{"formula": "TcZn15Sn16Sb16P16", "sg": "P1", "xc": "r2SCAN+rVV10", "mean atomic volume [Å³/atom]": 26.3}
{"formula": "molybdenum zinc nitride (Mo3Zn2N)", "sg": "P4132, No. 213", "xc": "revTPSS", "mean atomic volume [Å³/atom]": 12.8}
{"formula": "cesium sodium selenide (CsNaSe)", "sg": "P4/nmm, No. 129", "measured": "volume = 33.56 Å³/atom (diffraction)", "xc": "r2SCAN+rVV10", "mean atomic volume [Å³/atom]": 32.8}
{"formula": "Pd-Sn compound Pd4Sn3", "sg": "I4/mmm, No. 139", "xc": "r²SCAN", "mean atomic volume [Å³/atom]": 17.9}
{"formula": "AgMg2AlSe4", "sg": "I-42m", "xc": "r²SCAN", "mean atomic volume [Å³/atom]": 25.4}
{"formula": "CoAl24B7N32", "sg": "P1", "xc": "PBE0", "mean atomic volume [Å³/atom]": 9.7}
{"formula": "HgZn3S4", "sg": "Pmn21", "xc": "r2SCAN+rVV10", "mean atomic volume [Å³/atom]": 20.7}
{"formula": "rubidium magnesium oxide (Rb2MgO2)", "sg": "Ibam, No. 72", "xc": "r2SCAN+rVV10", "mean atomic volume [Å³/atom]": 18.6}
{"formula": "barium germanide (BaGe)", "sg": "Cmcm, No. 63", "measured": "volume = 32.45 Å³/atom (diffraction)", "xc": "r²SCAN", "mean atomic volume [Å³/atom]": 33.1}
{"formula": "yttrium germanide (Y11Ge10)", "sg": "I4/mmm, No. 139", "xc": "r²SCAN", "mean atomic volume [Å³/atom]": 23.4}
{"formula": "yttrium palladium telluride (Y6PdTe2)", "sg": "Pnma, No. 62", "xc": "r2SCAN+rVV10", "mean atomic volume [Å³/atom]": 28.2}
{"formula": "vanadium antimonide (V2Sb)", "sg": "Pmmn, No. 59", "case": "treated as non-magnetic", "xc": "r²SCAN", "mean atomic volume [Å³/atom]": 16.4}